DFT results

r²SCAN predicts that ZrOsTe (F-43m, No. 216) has an energy of formation of -0.55 eV per atom.
r²SCAN gives Co2GaB (C2/c, No. 15) (remark: the magnetic order is undecided) a net moment of 0.00 μB per atom.
r²SCAN predicts that Cu2HgO3 (C2/c) has an energy of formation of -0.60 eV per atom.
r²SCAN gives a (1 0 2)-oriented ScFeSi surface (Pnma, No. 62) a work function of 3.62 eV.
r2SCAN+rVV10 gives a (02-21)-oriented TlH3Br4 surface (R-3c, No. 167) a surface energy of 0.18 J/m².
r2SCAN+DMFT at 600 K with U = 6.9 eV and a fixed double counting gives Co3Pt (Pm-3m, No. 221) (u: 6.9, double counting: fixed, bands: r2scan, kelvin: 600) a magnetic ions' share of the states at the poorer edge of the gap by DMFT, taken as 0 if there is no gap or a wide band sets it of 0.00 %.
optB86b-vdW predicts that SiAs2Te4 (R-3m, No. 166) has a volume of 26.8 Å³ per atom.
r²SCAN predicts that HfVF6 (R-3, No. 148) has a volume of 16.2 Å³ per atom. Measurements on HfVF6 (Fm-3m) find a volume of 16.25 Å³/atom (diffraction).
PBEsol gives Mo3C2H (P6_3/mmc, No. 194) a volume of 9.7 Å³ per atom.
r²SCAN predicts that Ba4Mn6BiSbAs6 (Immm, No. 71) has a volume of 25.8 Å³ per atom.
r²SCAN predicts that MgCdZnO3 (Cmc2_1, No. 36) has a net moment of 0.00 μB per atom.
r2SCAN+U gives RbFeSiO4 (P21/c) a shear modulus of 20 GPa and a Young's modulus of 52 GPa.
r²SCAN gives BaSr5As3 (Fmmm, No. 69) an energy of formation of -1.05 eV per atom.
r²SCAN gives the (011) surface of V6Fe12Ga5Ge (Pmmm) a work function of 4.08 eV.
r²SCAN predicts that La2Nb6W3Te3O36 (P-3m1, No. 164) has a volume of 13.9 Å³ per atom.
r2SCAN+rVV10 predicts that Th3IrO4H5 (P4/mbm, No. 127) has a net moment of 0.00 μB per atom.